{"formula": "2H ε-gallium selenide", "xc": "r2SCAN+rVV10", "bulk modulus [GPa]": 32, "lab value": "bulk modulus 34 GPa (give or take 2, by compression)"}
{"formula": "hexagonal Sc₅Sb₃S (0001)", "sg": "No. 193", "xc": "r2SCAN", "work function [eV]": 3.07}
{"formula": "tetragonal TiGa₂ZnN₄", "sg": "No. 121", "xc": "r2SCAN+rVV10", "shear modulus [GPa]": 82, "Young's modulus [GPa]": 214}
{"formula": "monoclinic V₃GaO₉", "sg": "No. 15", "case": "element: O, face: (1 1 -2)", "xc": "r2SCAN+U", "energy of a vacancy of O in a face [eV]": 1.94}
{"formula": "orthorhombic SnZn₃Cs₂P₄", "sg": "No. 72", "xc": "r2SCAN", "bulk modulus [GPa]": 34}
{"formula": "orthorhombic InAsSe", "sg": "No. 62", "xc": "the study of doping limits (r2SCAN+rVV10, against HSE06's band edges)", "n-type doping limit below the conduction-band bottom [eV]": -0.09, "p-type doping limit above the valence-band top [eV]": -0.11}
{"formula": "monoclinic SnMgF₄", "sg": "No. 5", "xc": "DD-RSH-CAM", "calculated band gap by DD-RSH-CAM [eV]": 6.04}
{"formula": "tetragonal ZnHgSi₂As₄", "sg": "No. 82", "xc": "derived from HSE06, and from the study of doping limits (r2SCAN, against HSE06's band edges)", "span between the two doping limits [eV]": 1.05}
{"formula": "monoclinic In₂O₅Te", "sg": "No. 14", "xc": "the study of doping limits (r2SCAN, against HSE06's band edges)", "n-type doping limit below the conduction-band bottom [eV]": 0.42, "p-type doping limit above the valence-band top [eV]": 2.04}
{"formula": "CrCoP", "sg": "Pnma", "xc": "r2SCAN", "energy of formation [eV/atom]": -0.24}
{"formula": "orthorhombic Pd₆Se (010)", "sg": "No. 62", "xc": "r2SCAN", "surface energy [J/m2]": 0.97}
{"formula": "delta′-dititanium nitride", "xc": "r2SCAN", "adsorption energy of H by r2SCAN [eV]": -0.86}
{"formula": "rhombohedral Mg₂SeS", "sg": "No. 166", "case": "vacancy on the Mg sublattice (V(Mg))", "xc": "the study of a defect in HSE06 (with r2SCAN+rVV10's lattice and size correction)", "defect's donor level by HSE06, below the conduction-band bottom [eV]": 2.39}
{"formula": "La3Ir2", "sg": "R-3", "case": "(0001) surface", "xc": "r2SCAN", "surface energy [J/m2]": 0.87}
{"formula": "orthorhombic Al₂InN₃", "sg": "No. 36", "xc": "HSE06", "scattering efficiency of the strongest Raman line above 50 cm⁻¹ in HSE06 [10⁻⁹ per cm and steradian]": 92.3, "scattering efficiency of all the Raman lines above 50 cm⁻¹, longitudinal ones aside, in HSE06 [10⁻⁹ per cm and steradian]": 424.7, "share of the strongest Raman line in the spectrum's area, in HSE06 [%]": 22, "highest vibration at Γ, without the longitudinal shift, in HSE06 [cm⁻¹]": 728}
{"formula": "orthorhombic GaFe₆B₂", "sg": "No. 71", "xc": "r2SCAN", "calculated band gap [eV]": 0.00}